Calculations on Rb4Cl3Br in Pmmm with PBE yield a formation energy per atom of -2.06 eV per atom. As measured, NaTaO3 (Pm-3m) at ambient pressure has a volume of 12.15 Å³/atom (diffraction). With r²SCAN+D3(BJ)-ATM+SOC, we obtain for cubic NaTaO3 (under 8 GPa pressure) a volume of 11.8 Å³/atom.